{"compound": "orthorhombic AlAs3Ga2", "space_group": "Cmc21, no. 36", "method": "GGA-PBEsol", "formation energy [eV per atom]": -0.34}
{"compound": "wurtzite GaN", "space_group": "P63mc", "system": "(10-10) surface, 8.3 Å film", "method": "GGA-PBE", "electron affinity [eV]": 4.01, "experiment": "electron affinity = 4.06 eV ((10-10) face, scanning tunnelling spectroscopy in vacuum)"}
{"compound": "monoclinic MgPb4Se6Sn", "space_group": "P2/m, no. 10", "method": "GGA-PBEsol", "remark": "doubtful: it includes the strain energy of another functional's geometry", "formation energy [eV per atom]": -0.61}
{"compound": "HfZr7O16", "space_group": "P1", "method": "PBE0@PBE", "computed band gap [eV]": 6.29}
{"compound": "tetragonal O8TiZr3", "space_group": "I-42m, no. 121", "method": "GGA-PBEsol", "hole mass (harmonic mean over directions) [m_e]": 1.590, "energy of mixing from ZrO2 and TiO2 in the P42/nmc structure [meV/atom]": -24.03}
{"compound": "triclinic Al3AsGa3Sb5", "space_group": "P1, no. 1", "system": "neutral As-on-Ga antisite defect (As_Ga) (next to 1 As and 3 Sb), 24-atom cell, chemical potentials of the pure elements", "method": "PET-OMat-S (machine-learned potential)", "formation energy [eV]": 1.26}
{"compound": "Al3BN4", "system": "2D form", "method": "PET-OMAD-S (machine-learned potential)", "mean in-plane Young's modulus of the sheet [N/m]": 130.6}
{"compound": "trigonal Hf3S8Zr", "space_group": "P-3m1, no. 164", "system": "2D form, 1L nanosheet", "method": "revPBE", "hole mass (harmonic mean over directions) [m_e]": 0.258}
{"compound": "monoclinic bismuth disulfide", "space_group": "C2/m, no. 12", "system": "(001) facet, d_slab = 4.4 Å", "method": "TPSS", "remark": "doubtful: it includes the strain energy of another functional's geometry", "surface energy [J/m²]": 0.08}
{"compound": "orthorhombic GeSiW", "space_group": "Cmcm, no. 63", "system": "(001) facet, d_slab = 7.0 Å", "method": "GGA-PBE", "density of states within about 0.2 eV of the Fermi level [states/eV per atom]": 0.615}
{"compound": "cubic InMo", "space_group": "Pm-3m, no. 221", "method": "optB88-vdW", "computed band gap [eV]": 0.00}
{"compound": "Ga5Al2As7", "space_group": "Cm", "system": "neutral As interstitial, 42-atom cell", "method": "GGA-PBEsol", "remark": "doubtful", "net spin moment of the cell [μB]": 0.334, "largest spin moment on one atom [μB]": 0.052}
{"compound": "CoPdPtNi", "space_group": "Pm", "method": "PET-OMat-S (machine-learned potential)", "bulk modulus [GPa]": 167}
{"compound": "tetragonal CdMg2O4Zn", "space_group": "P4/mmm, no. 123", "system": "neutral F interstitial (F_i), 32-atom cell, chemical potentials of the pure elements", "method": "PBE+D3(BJ)", "remark": "doubtful: it includes the strain energy of another functional's geometry", "formation energy [eV]": -0.03}
{"compound": "SnCuPF", "space_group": "P4/mmm", "system": "neutral Cu vacancy, 32-atom cell", "method": "GGA-PBE", "mean outward shift of the defect site's first shell of neighbours [Å]": 0.059, "largest shift of a host atom [Å]": 0.188}
{"compound": "trigonal STeW", "space_group": "P3m1, no. 156", "system": "neutral W monovacancy (V_W) (site 1 of 4), 36-atom cell, chemical potentials of the pure elements", "method": "PBE+D3(BJ)", "formation energy [eV]": 2.29}
{"compound": "TiSSe", "space_group": "R3m", "method": "r2SCAN+rVV10", "mean Fermi velocity [10⁵ m/s]": 1.927}
{"compound": "monoclinic Sb4Se3Te3", "space_group": "Cm, no. 8", "method": "GGA-PBEsol", "density [g/cm³]": 6.456, "mean distance to the nearest neighbour [Å]": 2.801, "lattice constant a [Å]": 18.35, "lattice constant b [Å]": 4.169, "lattice constant c [Å]": 7.526, "β of the conventional cell [°]": 98.51}
{"compound": "Sn3SiGe4", "space_group": "Cm", "system": "neutral Sn vacancy (site 2 of 3), 32-atom cell", "method": "r2SCAN meta-GGA", "mean outward shift of the defect site's first shell of neighbours [Å]": -0.204, "largest shift of a host atom [Å]": 0.580}
{"compound": "monoclinic La2LuO6Sc", "space_group": "Pm, no. 6", "method": "GGA-PBEsol", "computed band gap [eV]": 3.67}
{"compound": "monoclinic manganese(II) selenide", "space_group": "C2/m, no. 12", "system": "Sb at the Se position (Sb_Se), 1-in-18 doping, with +2% equibiaxial strain parallel to (11-20)", "method": "BLYP", "remark": "doubtful", "net spin moment of the cell [μB]": 0.008, "largest spin moment on one atom [μB]": 4.274}
{"compound": "orthorhombic Al4AsSb3", "space_group": "Amm2, no. 38", "method": "r2SCAN meta-GGA", "computed widest gap near the Fermi level [eV]": 0.847, "computed gap between filled and empty levels [eV]": 0.847}
{"compound": "orthorhombic titanium trialuminide", "space_group": "Cmmm, no. 65", "system": "neutral Al monovacancy (V_Al) (next to 10 Al and 2 Ti), 36-atom cell, Ti-rich growth conditions", "method": "rev-vdW-DF2", "remark": "doubtful: it includes the strain energy of another functional's geometry", "formation energy [eV]": 0.19}
{"compound": "4H-zinc sulphide", "space_group": "P63mc, no. 186", "system": "(11-20) facet, d_slab = 9.5 Å", "method": "GGA-PBE", "electron affinity [eV]": 3.16, "experiment": "ZnS (zincblende, F-43m): electron affinity = 3.9 eV"}
{"compound": "wurtzite magnesium telluride", "space_group": "P63mc, no. 186", "system": "(10-10) facet, d_slab = 8.0 Å", "method": "GGA-PBE", "mean distance to the nearest neighbour [Å]": 2.739, "distance between the film's outermost nuclei [Å]": 5.859, "shortest distance between two atoms [Å]": 2.694}
{"compound": "Mg5Al2", "space_group": "C2/m", "method": "GGA-PBE", "density [g/cm³]": 1.938, "mean distance to the nearest neighbour [Å]": 2.884, "lattice constant a [Å]": 15.47, "lattice constant b [Å]": 6.075, "lattice constant c [Å]": 7.197, "β of the conventional cell [°]": 117.3}
{"compound": "AlB2-type TaB2", "space_group": "P6/mmm", "system": "under +0.75% of biaxial strain in the (0001) plane", "method": "GGA-PBE", "density of states within about 0.4 eV of the Fermi level [states/eV per atom]": 0.329}
{"compound": "monoclinic yttrium niobate", "space_group": "P2/c, no. 13", "system": "(001) facet, d_slab = 10.5 Å", "method": "GGA-PBE", "computed band gap [eV]": 3.44, "experiment": "bulk YNbO4 (monoclinic fergusonite, C2/c): band gap = 4.56 eV (powder, 300 K, diffuse reflectance)"}
{"compound": "monoclinic GaIn3N4", "space_group": "Cm, no. 8", "system": "(010) facet, d_slab = 7.0 Å", "method": "GGA-PBE", "ionization energy [eV]": 5.40}
{"compound": "cubic AlMoTi2", "space_group": "Fm-3m, no. 225", "system": "(110) facet, d_slab = 8.9 Å", "method": "PW91", "density of states within about 0.2 eV of the Fermi level [states/eV per atom]": 1.022}
{"compound": "hexagonal CoS6Ta3", "space_group": "P6322, no. 182", "method": "RPBE", "density of states within about 0.4 eV of the Fermi level [states/eV per atom]": 0.461}
{"compound": "tetragonal Cs4I12PbSn3", "space_group": "I4/m, no. 87", "method": "GGA-PBE", "density [g/cm³]": 4.400, "mean distance to the nearest neighbour [Å]": 3.340, "lattice constant a [Å]": 12.40, "lattice constant c [Å]": 12.85, "mean distance from Sn to its 6 nearest neighbours [Å]": 3.186, "mean distance from Pb to its 6 nearest neighbours [Å]": 3.229}